First-principles data

Task: estimate the MACE-MPA-0 (machine-learned potential) result for cubic LiI (Fm-3m, No. 225) (+2% uniaxial strain along [001]) (remark: without LO-TO splitting).
Answer: top zone-centre optical mode 107 cm^-1
Measurements on LiI (Fm-3m) find a highest zone-centre phonon of 144 cm⁻¹ (film, far-infrared transmission).

Q: What does DFT-LDA give for β-NaN3 (remark: without LO-TO splitting)?
A: The top zone-centre optical mode is 2302 cm^-1.

Q: What does DFT (PBEsol) give for cuprite (Cu2O) (-0.5% biaxial strain in the (001) plane) (remark: without LO-TO splitting)?
A: The top zone-centre optical mode is 659 cm^-1.
In the lab, unstrained Cu2O (cuprite, Pn-3m) shows a highest zone-centre phonon of 605 cm⁻¹ (single crystal, infrared reflectance with Kramers-Kronig transformation).

Q: What does DFT (PBEsol) give for tetragonal PtS (P42/mmc, No. 131) (remark: without LO-TO splitting)?
A: The top zone-centre optical mode is 478 cm^-1.

Q: What does DFT (PBEsol) give for cubic Au2S (Pn-3m, No. 224) (+2% biaxial strain in the (001) plane) (remark: without LO-TO splitting)?
A: The top zone-centre optical mode is 410 cm^-1.

Q: What does GFN1-xTB (tight binding) give for WSi3C4 (P3m1) (remark: without LO-TO splitting)?
A: The top zone-centre optical mode is 768 cm^-1.

Q: What does SevenNet-l3i5 (machine-learned potential) give for breithauptite (NiSb) (P63/mmc, No. 194) (+3% uniaxial strain along [0001]) (remark: without LO-TO splitting)?
A: The top zone-centre optical mode is 208 cm^-1.

Q: What does DFT (PBEsol) give for hexagonal RuAl (P-6m2, No. 187) (remark: without LO-TO splitting)?
A: The top zone-centre optical mode is 393 cm^-1.

Task: estimate the DFT (PBEsol) result for antifluorite Na2O (at 7.5 GPa) (remark: without LO-TO splitting).
Answer: top zone-centre optical mode 358 cm^-1

Q: What does DFT (PBEsol) give for cubic WRu2In (Fm-3m, No. 225) (remark: without LO-TO splitting)?
A: The top zone-centre optical mode is 209 cm^-1.

Task: estimate the DFT (PBEsol) result for Ba2ZnMoO6 (Fm-3m) (remark: without LO-TO splitting).
Answer: top zone-centre optical mode 777 cm^-1
As measured, it has a highest zone-centre phonon of 785 cm⁻¹ (powder, Raman).

Q: What does DFT (PBEsol) give for Heusler HfPd2Ga (remark: without LO-TO splitting)?
A: The top zone-centre optical mode is 152 cm^-1.